formula & symmetry & method & average volume per atom [A^3/atom] & expt. \\
\hline
tetragonal AgCaSbO$_4$ & I$\bar{4}$ & PBEsol & 19 & - \\
15R-SiC & - & r2SCAN+D3(BJ) & 10 & SiC (P3m1): volume 10.35 Å³/atom (diffraction) \\
wurtzite SiGe & P63mc & r2SCANh & 21 & - \\
orthorhombic AlMoV$_2$ & Ama2 & r2SCAN & 14 & - \\
cubic W$_2$VMo & F$\bar{4}$3m & PBEsol & 15 & - \\
ScPS & P4/nmm & r2SCAN0 & 17 & - \\
rhombohedral SnSi$_9$ & R3m & GFN1-xTB (tight binding) & 23 & - \\
orthorhombic In$_3$B$_2$P$_3$As$_2$ & Imm2 & PBEsol+D3(BJ) & 20 & - \\